Computed values

| compound | symmetry | functional | volume [Å³/atom] | lab value |
|---|---|---|---|---|
| SnSiGe2 | Cm, monoclinic | PET-OMAD-S (machine-learned potential) | 26.1 | - |
| Zr2Sc2InGa | P-6m2, hexagonal | LDA | 20.1 | - |
| magnesium metasilicate | C2/m, monoclinic | rigid-ion Morse (force field) | 10.2 | MgSiO3 (Pbca): volume = 10.42 Å³/atom (diffraction) |
| Sn3Si3N8 | Pm, monoclinic | PBEsol | 13.2 | - |
| rock-salt cadmium telluride | Fm-3m, cubic | PBE | 28.8 | CdTe (F-43m): volume = 34.01 Å³/atom (diffraction) |
| dicopper antimonide | P4/nmm, tetragonal | PET-OMat-S (machine-learned potential) | 16.5 | volume = 16.28 Å³/atom (diffraction) |
| Ti2NiSn | Ama2, orthorhombic | r²SCAN | 16.3 | - |
| 2H-silicon | - | PBEsol | 20.1 | Si (Fd-3m): volume = 20.02 Å³/atom (298 K, diffraction) |
| ZrTiC | R3m, rhombohedral | PET-OMAD-S (machine-learned potential) | 14.9 | - |
| Si3Ge3N8 | Pm, monoclinic | PBEsol | 11.4 | - |
| A15 Nb3Pb | Pm-3n | r²SCAN | 19.4 | volume = 18.30 Å³/atom (diffraction) |
| Mg3Sc | Pm-3m, cubic | PBE | 23.0 | - |